{"compound": "rhombohedral In2Ga3As2Sb3", "space_group": "R3m", "system": "+1% biaxial strain in the (10-10) plane", "method": "PET-OMAD-S (machine-learned potential)", "mean atomic volume [Å^3/atom]": 28.8}
{"compound": "hexagonal barium palladium antimonide (BaPdSb)", "space_group": "P-6m2", "method": "DFT-r2SCAN", "mean atomic volume [Å^3/atom]": 30.2}
{"compound": "dolomite-type BaB2SnO6", "method": "LAK", "mean atomic volume [Å^3/atom]": 13.1}
{"compound": "monoclinic intermetallic CaNi3ZnAl", "space_group": "P2/m", "system": "-1% uniaxial strain along [100]", "method": "DFT-HSE06", "mean atomic volume [Å^3/atom]": 14.9}
{"compound": "tetragonal Ba2Ca2As2O", "space_group": "I4/mmm", "method": "WC", "mean atomic volume [Å^3/atom]": 26.2}
{"compound": "trigonal Ti2Zr3S4Se6", "space_group": "P3m1", "method": "rVV10", "mean atomic volume [Å^3/atom]": 23.4}
{"compound": "tetragonal silver cadmium iodide", "space_group": "I-42m", "system": "-1.2% biaxial strain in the (100) plane", "method": "vdW-DF-cx", "mean atomic volume [Å^3/atom]": 34.8}
{"compound": "orthorhombic intermetallic WAu5", "space_group": "Cmmm", "method": "r2SCAN+SOC", "mean atomic volume [Å^3/atom]": 17.1}
{"compound": "Bi2O2Se", "space_group": "I4/mmm", "method": "MS0", "mean atomic volume [Å^3/atom]": 18.6, "expt.": "volume 18.49 Å³/atom (diffraction)"}
{"compound": "tetragonal lanthanum titanium niobium germanide (La2TiNbGe2)", "space_group": "P-4m2", "method": "DFT-PBEsol", "mean atomic volume [Å^3/atom]": 22.5}
{"compound": "SnGe3S2Se2", "space_group": "R3m", "method": "PET-OMat-S (machine-learned potential)", "mean atomic volume [Å^3/atom]": 23.7}
{"compound": "Heusler YPd2Sn", "system": "at 7.5 GPa", "method": "AM05", "mean atomic volume [Å^3/atom]": 17.8, "expt.": "YPd2Sn (Fm-3m) at ambient pressure: volume 18.96 Å³/atom (diffraction)"}
{"compound": "cubic intermetallic NbVMo2", "space_group": "F-43m", "method": "DFT-PBEsol", "mean atomic volume [Å^3/atom]": 15.2}
{"compound": "La2CdSi", "space_group": "Pmmm", "method": "MS-B86bl", "mean atomic volume [Å^3/atom]": 27.4}
{"compound": "orthorhombic Ag2ZnSiSe4", "space_group": "Pmn21", "method": "DFT-r2SCAN", "mean atomic volume [Å^3/atom]": 24.1}
{"compound": "TiAu2", "space_group": "I4/mmm", "system": "+2.4% biaxial strain in the (100) plane", "method": "MACE-MPA-0 (machine-learned potential)", "mean atomic volume [Å^3/atom]": 17.5, "expt.": "unstrained TiAu2 (I4/mmm): volume 16.74 Å³/atom (diffraction)"}